How well do first-principles methods describe TiP-type ZrP?

Lattice constant c. Calculations give 12.48 Å with DFT-PBEsol and 12.56 Å with DFT-r2SCAN. In the lab it is 12.52 Å (β, hexagonal TiP type, X-ray powder diffraction), 12.554 Å (powder X-ray diffraction) and 12.53 Å (β, γ'-MoC type).

Lattice constant a. Calculations give 3.71 Å with DFT-r2SCAN and 3.661 Å with DFT-PBEsol. Measurements give 3.684 Å (powder X-ray diffraction) and 3.677 Å (β, hexagonal TiP type, X-ray powder diffraction).

Density. Calculations give 5.599 g/cm³ with DFT-PBEsol and 5.42 g/cm³ with DFT-r2SCAN. Experiment gives 5.57 g/cm³ (β, X-ray).